Calculated properties

Within revPBE+D3, monoclinic magnesium cadmium mercury selenide Mg3Cd4HgSe8 (Pm, monoclinic) (-2% isotropic strain within the (010) plane) is found to have an average electron effective mass of 0.12 m_0.
ZnSnO3 (C2/m) (at 1.5 GPa) was studied in PBE, where its longest center-to-vertex distance in the Sn coordination polyhedron equals 2.218 Å and its volume change equals -1.248 %.
Within PET-OMat-S (machine-learned potential), trigonal chromium titanium vanadium nitride CrTiVN3 (P-3m1, trigonal) is found to have a V/N of 9.0 Å^3/atom.
trigonal selenium was studied in PBE, where its Voigt–Reuss–Hill shear modulus equals 6.40 GPa, its aggregate Young's modulus Y (VRH) equals 15.67 GPa, its C11 equals 7.59 GPa, its C12 equals 2.52 GPa and its C13 equals 9.25 GPa. Measurements on it find a shear modulus of 9 GPa, a Young's modulus of 24 GPa, a C11 of 18.7 GPa (hexagonal, single crystal, 300 K), a C12 of 7.1 GPa (hexagonal, single crystal, 300 K) and a C13 of 20.2 GPa (at room temperature, on a single crystal).
Within PW91, BaHf3O6 (P4/mmm) (remark: doubtful: it includes the strain energy of another functional's geometry) is found to have a formation enthalpy of -2.89 eV atom⁻¹.
trigonal Mo4SSe7 (P3m1, trigonal) ((0001)-plane biaxial strain: -1.5%, cell clamped out of plane) was studied in PBE+D3(BJ), where its average nearest-neighbour interatomic distance equals 2.497 Å, its minimum first-shell distance around Mo equals 2.404 Å and its longest center-to-vertex distance in the Mo coordination polyhedron equals 2.523 Å.
Within PBE, monoclinic zirconium titanium oxide ZrTi3O8 (Cm, monoclinic) (under 5 GPa pressure) is found to have a lattice constant a of 12.42 Å, a cell parameter along the b axis of 3.788 Å, a c-axis lattice parameter of 6.670 Å, a crystallographic density D_x of 4.003 g cm⁻³, an average nearest-neighbour interatomic distance of 1.871 Å and a minimum first-shell distance around O of 1.764 Å.
Within PBE, orthorhombic iron palladium nickel boride Fe2PdNiB2 (Fmm2, orthorhombic) is found to have a V/N of 9.9 Å^3/atom.
cubic palladium oxide (Fm-3m, cubic) was studied in PBEsol, where its bulk modulus B_0 equals 205 GPa.
monoclinic PbSiCl6 (C2, monoclinic) (uniaxial ε_[100] = +2.4%, ε_⊥ = 0) was studied in HSE06@PBE, where its calculated minimum vertical band gap equals 4.852 eV.
cubic thallium lead iodide (Pm-3m, cubic) was studied in BLYP, where its ν (Hill average) equals 0.338.
tetragonal Li-Mn-Zn compound Li3Mn2Zn3 (P4mm, tetragonal) was studied in PBEsol, where its near-Fermi-level density of states (DOS, window half-width ≈ 0.2 eV) equals 0.655 states/eV per atom, its spin polarisation of the electronic states near the Fermi level equals -44.05 % and its largest on-site spin moment equals 3.582 μ_B.
A 2D form of niobium molybdenum rhenium sulfide NbMo2ReS8 (strained +1% along both in-plane axes) was studied in RPBE, where its calculated minimum vertical band gap equals 1.186 eV.
Within PBEsol, monoclinic tantalum tungsten molybdenum nitride Ta2W2MoN5 (C2, monoclinic) (under 6 GPa pressure) is found to have a V/N of 10.1 Å^3/atom.
KNaBr3 (R-3c) was studied in PBE, where its crystallographic density D_x equals 3.006 g cm⁻³, its average nearest-neighbour interatomic distance equals 2.994 Å, its lattice constant a equals 8.387 Å, its c-axis lattice parameter equals 16.42 Å and its avg. NN distance at the Na site (6 neighbors) equals 2.898 Å.
HfSi2GeO8 (Pm) was studied in SevenNet-l3i5 (machine-learned potential), where its lowest q = 0 optical phonon frequency ν_opt (minus sign if imaginary) equals -119.2 1/cm.
orthorhombic tantalum tungsten arsenide TaWAs2 (Pmm2, orthorhombic) (-2.4% isotropic strain within the (100) plane) was studied in PBEsol (remark: without LO-TO splitting), where its highest optical phonon frequency at Γ equals 285 1/cm.
hexagonal HfSiC2 (P6_3mc, hexagonal) (+1.6% isotropic strain within the (0001) plane) was studied in PBE, where its V/N equals 13.6 Å^3/atom.
Within SevenNet-0 (machine-learned potential), hexagonal tantalum vanadium nitride TaVN2 (P-6, hexagonal) is found to have a C44 of 36.94 GPa.
Within PBEsol, tetragonal tungsten molybdenum oxide W3MoO12 (P4mm, tetragonal) (-0.75% isotropic strain within the (001) plane) (remark: doubtful) is found to have a total energy per atom referenced to zero strain of 2.383 meV per atom.
hexagonal zirconium rhenium selenide ZrReSe4 (P-6m2, hexagonal) was studied in PBE+D3(BJ), where its near-Fermi-level density of states (DOS, window half-width ≈ 0.2 eV) equals 0.612 states/eV per atom.
Within PBEsol, FeB-type titanium monosilicide (Pnma, orthorhombic) (-1.5% isotropic strain within the (010) plane) is found to have a V/N of 14.2 Å^3/atom.
Within rev-vdW-DF2, orthorhombic AlB3N4 (Imm2, orthorhombic) (under 1 GPa pressure) is found to have a calculated minimum vertical band gap of 2.719 eV.
monoclinic cobalt platinum iridium silicide CoPtIr2Si4 (Pm, monoclinic) was studied in PET-OMat-S (machine-learned potential) (remark: without LO-TO splitting), where its highest optical phonon frequency at Γ equals 449 1/cm.
Within PBE+D3(BJ), 1T-niobium ditelluride (P-3m1, trigonal) is found to have a V/N of 25.1 Å^3/atom. In experiments on NbTe2 (C2/m), the volume is 26.20 Å³/atom (diffraction).
Within LDA, orthorhombic ruthenium diboride (-1.6% strain applied along the [100] axis) is found to have a near-Fermi-level density of states (DOS, window half-width ≈ 0.2 eV) of 0.201 states/eV per atom.
tetragonal cadmium diarsenide (I4_122, tetragonal) ((001)-plane biaxial strain: +3%, cell clamped out of plane) was studied in PBEsol (remark: without LO-TO splitting), where its highest optical phonon frequency at Γ equals 245 1/cm.
Within B3LYP, Bi3Sb (R3m) (+1% biaxial strain in the (0001) plane) is found to have a calculated bandgap energy of 0.00 eV.
tetragonal lithium indium oxide (I4_1/amd, tetragonal) was studied in PBE, where its calculated bandgap energy equals 2.01 eV. When it is measured, the optical gap is 4.0 eV (from a Tauc plot, at an unstated temperature, by diffuse reflectance, on a powder).
Within LDA, orthorhombic MgSi2O4 (Imma, orthorhombic) is found to have a calculated minimum vertical band gap of 1.954 eV.
4H-germanium (+0.75% isotropic strain within the (10-10) plane) was studied in MACE-MPA-0 (machine-learned potential), where its total energy per atom referenced to zero strain equals 1.292 meV per atom and its avg. in-plane stress (+ = tension) equals 1.159 GPa.
Within rev-vdW-DF2, hexagonal Ti-Bi compound Ti3Bi (P6_3/mmc, hexagonal) (remark: doubtful: it includes the strain energy of another functional's geometry) is found to have a formation enthalpy of -0.12 eV atom⁻¹.